compound	space group	system	theory	remark	theoretical band gap E_g [eV]	experiment
trigonal Ga₂SiTe (112̄0) surface	P3m1	4.1 Å thick film	HSE06+D3(BJ)	-	2.0	-
rhombohedral C₂SiZr	R3m	-	DFT-HSE06	-	1.7	-
GeSe2	-	(110) film, about 7 Å thick, with S for the outermost Se	DFT-r2SCAN	-	0.0	-
cubic InLa₂Sr	Fm3̄m	-	PBE+D3(BJ)+SOC	-	0.0	-
SnZnTeSe	R3m	-	DFT-HSE06	doubtful: the step to a band edge, which was taken from another method's bands, may not hold here	0.5	-
rhombohedral Bi₂GeTe₄	R3̄m	2D sheet, 1 layer thick	DFT-HSE06	-	1.4	bulk Bi2GeTe4 (R-3m): band gap = 0.2 eV
w-BN	P63mc	(10-10) surface, 4.4 Å film	HSE06@PBE	-	5.5	bulk BN (phase not stated): band gap = 6.0 eV (indirect)
trigonal BrPZn₂	P3m1	2D sheet, 2 ML	DFT-HSE06	-	0.9	-
trigonal HfO₈SnTi₂	P3m1	-	DFT-PBEsol	-	3.8	-
tetragonal Al₂CuRu (110) surface	P4/mmm	8.5 Å thick film	DFT-PBE	-	0.0	-
β-HgS	F-43m	-	PBEsol0	-	0.6	HgS (F-43m): optical gap = 0.54 eV (film, absorption edge from transmission and reflection)
monoclinic ordered Ga₀.₇₅In₀.₂₅P	Cm	-	RPBE	-	0.9	-